According to MACE-MPA-0 (machine-learned potential), NaHg2GaO4 (space group I-42m) has a Voigt–Reuss–Hill shear modulus of 18.21 GPa, a VRH Young's modulus of 50.21 GPa, a stiffness matrix element C11 of 88.76 GPa, a stiffness matrix element C12 of 59.01 GPa, a stiffness matrix element C13 of 63.96 GPa and a stiffness matrix element C33 of 73.61 GPa. At the PET-OMat-S (machine-learned potential) level, Co1 In1 Rh1 Ti1 (space group I-4m2) shows a Voigt–Reuss–Hill shear modulus of 52.92 GPa, a VRH Young's modulus of 143.1 GPa, a Poisson's ratio from the Hill-averaged bulk and shear moduli of 0.352, a longitudinal sound speed in the polycrystalline material of 5.098 km/s, a polycrystalline transverse sound velocity of 2.436 km/s and a Debye temperature ΘD from the average sound velocity of 329.9 K. According to PET-OMAD-S (machine-learned potential), Al2 Ca1 Te4 (space group I422) has a Voigt–Reuss–Hill shear modulus of 15.68 GPa, a VRH Young's modulus of 39.79 GPa, a stiffness matrix element C11 of 36.24 GPa, a stiffness matrix element C12 of 24.78 GPa, a stiffness matrix element C13 of 15.63 GPa and a stiffness matrix element C33 of 81.25 GPa. At the SevenNet-0 (machine-learned potential) level, Ge2 Mn3 Pb1 (space group P6/mmm) shows a Voigt–Reuss–Hill shear modulus of 45.91 GPa, a VRH Young's modulus of 117.0 GPa, a stiffness matrix element C11 of 134.7 GPa, a stiffness matrix element C12 of 43.81 GPa, a stiffness matrix element C13 of 64.53 GPa and a stiffness matrix element C33 of 175.4 GPa. At the rVV10 level, C6F4Cl2 (space group P21/c) shows a Voigt–Reuss–Hill shear modulus of 3.95 GPa, a VRH Young's modulus of 10.64 GPa and a Poisson's ratio from the Hill-averaged bulk and shear moduli of 0.345. According to SevenNet-0 (machine-learned potential), C1 Cl6 Se1 Sr6 (space group P4/mmm) (on the lattice of Sr6CTeCl6) has a Voigt–Reuss–Hill shear modulus of 16.91 GPa, a VRH Young's modulus of 42.83 GPa, a stiffness matrix element C11 of 65.72 GPa, a stiffness matrix element C12 of 10.29 GPa, a stiffness matrix element C13 of 11.36 GPa and a stiffness matrix element C33 of 78.88 GPa. At the SevenNet-l3i5 (machine-learned potential) level, Ag1 Co1 Ru6 (space group P2/m) shows a Voigt–Reuss–Hill shear modulus of 67.03 GPa, a VRH Young's modulus of 183.6 GPa, a Poisson's ratio from the Hill-averaged bulk and shear moduli of 0.370, a longitudinal sound speed in the polycrystalline material of 5.338 km/s, a polycrystalline transverse sound velocity of 2.428 km/s and a Debye temperature ΘD from the average sound velocity of 337.2 K. At the SOGGA level, Mg1 Se5 Sn4 (space group I4/m) shows a Voigt–Reuss–Hill shear modulus of 27.49 GPa, a VRH Young's modulus of 70.88 GPa, a stiffness matrix element C11 of 126.7 GPa, a stiffness matrix element C12 of 32.42 GPa, a stiffness matrix element C13 of 13.28 GPa and a stiffness matrix element C33 of 133.5 GPa. At the DFT (PBEsol) level, Sn1 Ti2 (space group P63/mmc) shows a Voigt–Reuss–Hill shear modulus of 64.81 GPa, a VRH Young's modulus of 165.9 GPa, a stiffness matrix element C11 of 225.7 GPa, a stiffness matrix element C12 of 111.3 GPa, a stiffness matrix element C13 of 46.75 GPa and a stiffness matrix element C33 of 268.7 GPa. At the PET-OMat-S (machine-learned potential) level, Ca1 Nb1 O2 (space group R-3m) shows a Voigt–Reuss–Hill shear modulus of 88.85 GPa, a VRH Young's modulus of 228.0 GPa, a highest Gamma-point phonon wavenumber of the calculated cell of 494.7 1/cm, a Poisson's ratio from the Hill-averaged bulk and shear moduli of 0.283, a longitudinal sound speed in the polycrystalline material of 7.186 km/s and a polycrystalline transverse sound velocity of 3.951 km/s. At the PET-OMAD-S (machine-learned potential) level, As6 B1 Ga2 In3 (space group P3m1) shows a Voigt–Reuss–Hill shear modulus of 28.02 GPa, a VRH Young's modulus of 72.94 GPa, a stiffness matrix element C11 of 95.82 GPa, a stiffness matrix element C12 of 42.67 GPa, a stiffness matrix element C13 of 36.84 GPa and a stiffness matrix element C33 of 131.3 GPa. At the MACE-MPA-0 (machine-learned potential) level, Er1 Mo1 O4 (space group I41/amd) shows a Voigt–Reuss–Hill shear modulus of 27.33 GPa, a VRH Young's modulus of 76.31 GPa, a stiffness matrix element C11 of 138.6 GPa, a stiffness matrix element C12 of 104.0 GPa, a stiffness matrix element C13 of 92.71 GPa and a stiffness matrix element C33 of 293.3 GPa. According to SevenNet-l3i5 (machine-learned potential), Ge1 La2 Lu2 O1 Si1 (space group Cmcm) has a Voigt–Reuss–Hill shear modulus of 33.73 GPa, a VRH Young's modulus of 90.43 GPa, a highest Gamma-point phonon wavenumber of the calculated cell of 327.8 1/cm, a configurational energy (I4mm ordering taken as zero) of 1.821 meV/atom, a Poisson's ratio from the Hill-averaged bulk and shear moduli of 0.341 and a longitudinal sound speed in the polycrystalline material of 4.282 km/s. At the PET-OMat-S (machine-learned potential) level, Hg3 Ni6 Ta1 V2 (space group Cmmm) (on the lattice of TaV2Ni6Zn3) shows a Voigt–Reuss–Hill shear modulus of 81.42 GPa, a VRH Young's modulus of 224.2 GPa, a Poisson's ratio from the Hill-averaged bulk and shear moduli of 0.377, a longitudinal sound speed in the polycrystalline material of 5.457 km/s, a polycrystalline transverse sound velocity of 2.428 km/s and a Debye temperature ΘD from the average sound velocity of 352.5 K. At the DFT (PBEsol) level, Ba2 F2 Mg1 Se2 (space group P-4m2) (on the lattice of Ba2CdSe2F2) shows a Voigt–Reuss–Hill shear modulus of 24.24 GPa, a VRH Young's modulus of 61.84 GPa, a stiffness matrix element C11 of 89.44 GPa, a stiffness matrix element C12 of 19.94 GPa and a stiffness matrix element C13 of 34.92 GPa. According to DFT (PBEsol), LiNbO3-type LiTaO3 has a Voigt–Reuss–Hill shear modulus of 91.55 GPa, a VRH Young's modulus of 223.2 GPa, a stiffness matrix element C11 of 236.8 GPa, a stiffness matrix element C12 of 52.46 GPa and a stiffness matrix element C13 of 86.74 GPa. Experimentally, it has a shear modulus of 92.02 GPa (trigonal, 298 K, Hill average of measured adiabatic single-crystal elastic constants), a Young's modulus of 200 GPa (approximate value), a C11 of 233 GPa (296 K, ultrasonic velocities), a C12 of 46.5 GPa (single crystal) and a C13 of 81.2 GPa (trigonal, single crystal).